Calculated properties

crystal, space group, case, theory, result, observed
Li2TaVO6, R3, -, GGA-PBEsol, a-axis lattice constant 5.047 Å; c-axis length 13.49 Å; volumetric mass density 5.719 g/cm^3; ⟨dNN⟩ 1.858 Å, -
Ti2YScO6, "P3m1, no. 156", at 6 GPa, GGA-PBE, a-axis lattice constant 3.399 Å; c-axis length 10.97 Å; volumetric mass density 4.927 g/cm^3; ⟨dNN⟩ 2.097 Å; shortest Ti nearest-neighbour distance 1.996 Å; maximum distance from Ti to its first-shell neighbors 2.055 Å, -
IrNi3Ge2Si2, "Pm, no. 6", +2% biaxial strain in the (001) plane, GGA-PBE, a-axis lattice constant 5.453 Å; length of lattice vector b 3.508 Å; c-axis length 5.798 Å; volumetric mass density 8.528 g/cm^3; ⟨dNN⟩ 2.357 Å; shortest Si nearest-neighbour distance 2.307 Å, -
TaNbO5, "P2/m, no. 10", -, GGA-PBEsol, a-axis lattice constant 3.829 Å; length of lattice vector b 3.848 Å; c-axis length 13.00 Å; volumetric mass density 6.134 g/cm^3; ⟨dNN⟩ 1.924 Å; interaxial angle β in the conventional cell 90.67 degrees, -
CoNi2Cu3, "Pmmm, no. 47", -1% uniaxial strain along [010], GGA-PBE, a-axis lattice constant 2.539 Å; length of lattice vector b 3.498 Å; c-axis length 7.690 Å; volumetric mass density 8.922 g/cm^3; ⟨dNN⟩ 2.495 Å; shortest Cu nearest-neighbour distance 2.527 Å, -
TaVTe8, P422, +3.6% biaxial strain in the (110) plane, GGA-PBE, a-axis lattice constant 6.649 Å; c-axis length 7.154 Å; volumetric mass density 6.585 g/cm^3; ⟨dNN⟩ 2.873 Å; shortest Te nearest-neighbour distance 2.868 Å; maximum distance from Te to its first-shell neighbors 3.244 Å, -
scheelite-type YCrO4, -, +1% biaxial strain in the (001) plane, GGA-PBE, a-axis lattice constant 5.090 Å; c-axis length 11.23 Å; volumetric mass density 4.677 g/cm^3; ⟨dNN⟩ 1.833 Å; shortest Y nearest-neighbour distance 2.374 Å; maximum distance from Y to its first-shell neighbors 2.409 Å, "unstrained YCrO4 (I41/a): a = 5, c = 11.259 Å (synchrotron powder XRD)"
Cd2HgS3, "I-4m2, no. 119", -, r²SCAN, a-axis lattice constant 4.178 Å; c-axis length 17.66 Å; volumetric mass density 5.620 g/cm^3; ⟨dNN⟩ 2.551 Å; shortest Cd nearest-neighbour distance 2.547 Å; maximum distance from Cd to its first-shell neighbors 2.550 Å, -
ordered W0.5Mo0.5SSe, -, isolated sheet, GGA-PBEsol, a-axis lattice constant 3.209 Å; length of lattice vector b 5.545 Å; ⟨dNN⟩ 2.433 Å; thickness between the outermost atoms 3.371 Å; shortest S nearest-neighbour distance 2.386 Å; maximum distance from S to its first-shell neighbors 2.400 Å, -
InGaO3, "R32, no. 155", -1% biaxial strain in the (0001) plane, GGA-PBEsol, a-axis lattice constant 5.231 Å; c-axis length 14.05 Å; volumetric mass density 6.960 g/cm^3; ⟨dNN⟩ 2.023 Å; shortest O nearest-neighbour distance 1.971 Å; maximum distance from O to its first-shell neighbors 2.081 Å, -
ordered Ga0.5Al0.5N, "P3m1, no. 156", -0.8% biaxial strain in the (11-20) plane, GGA-PBE, a-axis lattice constant 3.158 Å; c-axis length 10.19 Å; volumetric mass density 4.674 g/cm^3; ⟨dNN⟩ 1.916 Å; shortest Ga nearest-neighbour distance 1.939 Å; maximum distance from Ga to its first-shell neighbors 1.975 Å, -
ScGeBi3Se7, "P3m1, no. 156", -, r2SCAN+rVV10, a-axis lattice constant 4.052 Å; c-axis length 22.73 Å; volumetric mass density 6.665 g/cm^3; ⟨dNN⟩ 2.800 Å; shortest Ge nearest-neighbour distance 2.801 Å; maximum distance from Ge to its first-shell neighbors 2.834 Å, -
CuPt-ordered In0.5Ga0.5As, "R3m, no. 160", -1% biaxial strain in the (0001) plane, GGA-PBEsol, a-axis lattice constant 4.118 Å; c-axis length 20.55 Å; volumetric mass density 5.518 g/cm^3; ⟨dNN⟩ 2.497 Å; shortest As nearest-neighbour distance 2.456 Å; maximum distance from As to its first-shell neighbors 2.627 Å, -
Ti6AlSiC4, "P-6m2, no. 187", -, GGA-PBEsol, a-axis lattice constant 3.049 Å; c-axis length 18.02 Å; volumetric mass density 4.468 g/cm^3; ⟨dNN⟩ 2.202 Å; shortest Al nearest-neighbour distance 2.869 Å; maximum distance from Al to its first-shell neighbors 3.049 Å, "Ti3Si0.5Al0.5C2 (alloy, P63/mmc): density 4.35 g/cm³ (polycrystal, 298 K)"
NbZr3O8, "R-3m, no. 166", at 2.5 GPa, GGA-PBEsol, a-axis lattice constant 3.554 Å; c-axis length 34.74 Å; volumetric mass density 6.484 g/cm^3; ⟨dNN⟩ 2.160 Å, -
VNbO4, "P2_1/c, no. 14", -, GGA-PBEsol, a-axis lattice constant 5.527 Å; length of lattice vector b 4.702 Å; c-axis length 5.538 Å; volumetric mass density 5.330 g/cm^3; ⟨dNN⟩ 1.974 Å; interaxial angle β in the conventional cell 115.9 degrees, -